First-principles data

1. Bi2Ti4O11 (C2/m), +2% biaxial strain in the (001) plane, other dimensions held: PET-OMat-S (machine-learned potential) total energy per atom referenced to zero strain 10.00 meV atom⁻¹, direction-averaged in-plane stress σip (positive for tension) 6.007 GPa
2. Ta2NbSi6 (C222): PBEsol (remark: without LO-TO splitting) ω_max(Γ) 407 cm-1
3. Ga3Al3InP4Sb3 (Cm, no. 8), +1.5% (001) biaxial strain: SevenNet-0+D3(BJ) (machine-learned potential) V/N 24.3 Å3/atom
4. chalcopyrite ZnGeAs2 (I-42d), -2% uniaxial strain along [100]: SevenNet-0 (machine-learned potential) (remark: without LO-TO splitting) ω_max(Γ) 227 cm-1; vs experiment: unstrained ZnGeAs2 (I-42d): highest zone-centre phonon 276 cm⁻¹ (room-temperature micro-Raman)
5. ordered W0.75Mo0.25Ta2 (Immm, no. 71): LDA (VWN) computed VBM–CBM gap 0.00 eV
6. Mg3PtGa3Ge2 (P-62m): r2SCAN+rVV10 V/N 17.4 Å3/atom
7. AlZn2Mn3 (Cmmm, no. 65): HSE06 (remark: without LO-TO splitting) ω_max(Γ) 286 cm-1
8. AlPd2HfSr (I-4m2, no. 119): HSE06 computed VBM–CBM gap 0.00 eV
9. Ru3Nb5 (P4/mmm, no. 123): r2SCAN+SOC density of states N(E) averaged over approximately EF ± 0.2 eV 1.094 states/eV per atom
10. HfMo3N4 (I4/mmm): PBEsol V/N 10.3 Å3/atom
11. RhScMg (I4mm, no. 107): PBEsol+DMFT computed VBM–CBM gap 0.00 eV
12. RhW (Pmma, no. 51), +2.4% (010) biaxial strain: r2SCAN+SOC V/N 15.2 Å3/atom
13. ordered K2S0.5Se0.5 (R-3m, no. 166): PBEsol long-wavelength index of refraction (isotropic average) 1.808, linear birefringence (e-ray index minus o-ray index) -0.001
14. Ag2NaKSe2 (P-3m1, no. 164): PET-OMAD-S (machine-learned potential) V/N 24.0 Å3/atom
15. ZnCuNiZr (F-43m, no. 216), at the lattice parameters of TiNiCuZn: HISS spin polarization around the Fermi energy -3.00 %, maximum spin magnetic moment on a single atom 0.157 μ_B
16. Bi2Ba2O2S3 (C2/m, no. 12): SevenNet-0 (machine-learned potential) E_f -1.52 eV/atom